Formula, Space group, Theory, Remark, Enthalpy of formation [eV atom⁻¹], measured
orthorhombic SrPbO3, Pnma, DFT-PBEsol, -, -1.81, "formation enthalpy -949.4 kJ/mol (powder, 298.15 K, isoperibol solution calorimetry in 6M HCl)"
HfV2O4, I41/amd, DFT-PBEsol, -, -2.49, -
Sr2PdPtGe6, Amm2, AM05, doubtful: it includes the strain energy of another functional's geometry, -0.63, -
Nb5Hf, C2/m, hybrid DFT (HSE06), -, 0.06, -
LaZrGe, P4/nmm, optB86b-vdW, -, -0.68, -
Ag2GeTe2S, Cmc21, DFT-PBEsol, -, -0.06, -
Rh2AgIn, P4/mmm, DFT (r2SCAN), -, -0.08, -
MnZn3Te4, P-42m, DFT (r2SCAN), -, -0.56, -
NbW3Mo2C3, P3m1, DFT (LDA), doubtful: it includes the strain energy of another functional's geometry, -0.16, -
In3Ga2Al2N7, I-4m2, DFT (LDA), doubtful: it includes the strain energy of another functional's geometry, -0.75, -
Sn2PtS3Se3, P3m1, r2SCAN+D3(BJ), -, -0.49, -
Sr2HfSe4, I4/mmm, DFT (r2SCAN), -, -1.88, -
RbCdP, P63/mmc, PET-OMAD-S (machine-learned potential), -, -0.33, -
Ir2PtCuAl2, C2, r2SCAN+rVV10, -, -0.51, -
Pt4NbV3, I4/mmm, hybrid DFT (HSE06), -, -0.69, -
TiAl3, P4/mmm, PET-OMat-S (machine-learned potential), -, -0.19, TiAl3 (I4/mmm): formation enthalpy -35 kcal/mol (298 K)
InGa3N4, P3m1, vdW-DF3-opt1, -, -0.44, -
A15 V3Pd, Pm-3n, SCAN, -, -0.22, -
InAl3AsPSb2, Cm, hybrid DFT (HSE06), -, -0.36, -
Rb4ClBr3, Pm-3m, DFT-PBEsol, -, -1.89, -
Sn3STe5, R3, HSE06+D3(BJ), doubtful: it relaxed to a cell whose proportions differ from the given one's by over 8%, -0.20, -
SnPb2CGe2, I-4m2, DFT-PBEsol, -, 0.71, -
Li2RbPSe4, I-42m, PET-OMat-S (machine-learned potential), -, -0.82, -
K2PtCl4, P4/mmm, PET-MAD-S 1.6 (machine-learned potential), -, -1.60, formation enthalpy -254.7 kcal/mol (298 K)
pyrite-type SiAs2, Pa-3, DFT (r2SCAN), -, 0.02, "SiAs2 (Pbam): formation enthalpy -11.1 kJ/mol (298 K, direct synthesis drop calorimetry)"
TiTaNb2, F-43m, rVV10, -, 0.04, -
Ti4In3, P6/mmm, hybrid DFT (HSE06), -, -0.03, -
Hf5Ga2C3, R-3m, DFT (r2SCAN), -, -0.94, -
InGa5NPAs4, Pmm2, optB88-vdW, doubtful: it includes the strain energy of another functional's geometry, -0.28, -
BaAl, Cmcm, DFT-PBEsol, -, -0.12, -
Mg2SeTe, P3m1, DFT-PBEsol, -, -1.00, -
Li2MgSnSe3S, P1, PET-OMAD-S (machine-learned potential), -, -0.95, -